crystal; space group; system; functional; remark; result; measured
Ga2CO; No. 160; -; PBEsol; -; formation energy -0.47 eV per atom; -
W6ReMo; P-4m2; 1 + 1 superlattice; r²SCAN; -; density of states within about 0.4 eV of the Fermi level 0.550 states/eV per atom; -
manganese disulphide (MnS2); -; freestanding sheet; PBE+D3(BJ); not the ground state; "lattice constant a 3.285 Å; mean distance to the nearest neighbour 2.322 Å; height between the outermost atoms 2.680 Å"; -
AgGaSeTe; No. 156; -; PBEsol; -; density of states within about 0.4 eV of the Fermi level 0.368 states/eV per atom; -
CsCl-type CrFe; -; 1 + 1 superlattice; revPBE; -; "density of states within about 0.4 eV of the Fermi level 1.486 states/eV per atom; spin polarisation near the Fermi level 59.25 %; largest spin moment on one atom 1.233 μB"; -
Cd2ZnHgS2Se2; Pm; 1 + 1 superlattice; PBE; -; "mean distance from Hg to its 4 nearest neighbours 2.640 Å; mean distance from Zn to its 4 nearest neighbours 2.464 Å"; -
In2PBr; No. 31; -; SevenNet-0 (machine-learned potential); doubtful: it relaxed to a cell whose proportions differ from the given one's by over 8%; volume 29.2 Å³ per atom; -
Cs4LiAgBi2; C2/m; 1 + 1 superlattice; PW91; -; theoretical band gap 0.65 eV; -
intermetallic WRe3; No. 187; -; MS2; doubtful: it includes the strain energy of another functional's geometry; formation energy 0.15 eV per atom; -
WMoP2SbAs; No. 6; 2 + 2 superlattice; PBEsol; -; volume 16.7 Å³ per atom; -
MgFeS2O8; No. 38; 2 + 2 superlattice; PBE; -; net magnetic moment 0.33 μB per atom; -
chromium diselenide (CrSe2); -; freestanding sheet, two layers, parallel, Se over Cr; rVV10; -; "lattice constant a 3.491 Å; mean distance to the nearest neighbour 2.512 Å; height between the outermost atoms 9.102 Å; spacing of the two layers' centres 6.103 Å"; -
ScSbSe2Te; -; freestanding sheet, two layers, parallel, Te over Sb; LDA; doubtful; ionization potential 4.12 eV; -
3R-MoSSe; -; -; optB88-vdW; -; volume 19.9 Å³ per atom; -
Y3Ge2F; No. 115; -; PBE; -; theoretical band gap 0.00 eV; -
NaAgCl2 (sodium silver chloride); No. 123; 1 + 1 superlattice; BLYP; -; formation energy -1.23 eV per atom; -
TaNbS2Se2; No. 156; 4 + 4 superlattice; PBE+D3(BJ); doubtful; density of states within about 0.4 eV of the Fermi level 0.654 states/eV per atom; -
M'-type yttrium orthotantalate; -; -; SCAN; doubtful: it includes the strain energy of another functional's geometry; formation energy -3.62 eV per atom; formation enthalpy = -2067 kJ/mol (M' monoclinic, powder, 298 K, oxide melt solution calorimetry with literature oxide enthalpies)
antiperovskite Ti3AlC; -; -; r²SCAN; -; density of states within about 0.4 eV of the Fermi level 0.606 states/eV per atom; -
intermetallic CuNi; No. 129; 2 + 2 superlattice; MEAM (force field); -; volume 11.3 Å³ per atom; -
CoCuAs2P2; No. 2; 2 + 2 superlattice; PBE; -; density of states within about 0.4 eV of the Fermi level 0.324 states/eV per atom; -
FeCoSb2PS; No. 6; 1 + 1 superlattice; LDA; -; "density of states within about 0.4 eV of the Fermi level 0.444 states/eV per atom; spin polarisation near the Fermi level -25.16 %; largest spin moment on one atom 0.830 μB"; -
gold (Au); No. 225; -; r2SCAN+D3(BJ); -; density of states within about 0.4 eV of the Fermi level 0.263 states/eV per atom; -
Na2BiSbS3Te; No. 8; 3 + 3 superlattice; PBE; -; hole mass (harmonic mean over directions) 0.971 m_e; -